Calculated properties

[HSE06] Al4SiC4 (P63mc): computed smallest direct gap = 2.25 eV, ρ_calc = 3.04 g cm⁻³ [experiment: smallest direct gap = 3.2 eV (hexagonal wurtzite-type Al4SiC4, phase modulated spectroscopic ellipsometry), density = 3.03 g/cm³ (hexagonal)]
[HSE06] MgZnGeSeBrCl3 (Pm): computed smallest direct gap = 2.90 eV, computed band gap including spin-orbit coupling = 2.80 eV
[HSE06] MgAl2SiP4 (I-42m): computed smallest direct gap = 2.18 eV
[r2SCAN+rVV10] HfF4 (R3m): computed smallest direct gap = 7.19 eV
[r2SCAN+U] Fe5O8 (C2/m): computed smallest direct gap = 0.14 eV
[r2SCAN+U] γ-Ni2SiO4: computed smallest direct gap = 3.71 eV
[HSE06] Y3NbO7 (C2221): computed smallest direct gap = 4.74 eV, computed band gap including spin-orbit coupling = 4.52 eV, ρ_calc = 5.38 g cm⁻³, energy above the lowest-energy combination of other phases = 5 meV atom⁻¹
[HSE06] Ba4Al6O13 (R32): computed smallest direct gap = 5.19 eV
[HSE06] PbHf6O13 (P-1): computed smallest direct gap = 3.97 eV
[HSE06] Ba3SrZr2Nb2O12 (P-3): computed smallest direct gap = 2.08 eV
[HSE06] TiSi2(BH4)4F8 (F-43m): computed smallest direct gap = 5.40 eV
[HSE06] InTaN2 (P63/mmc): computed smallest direct gap = 1.40 eV, computed band gap including spin-orbit coupling = 0.33 eV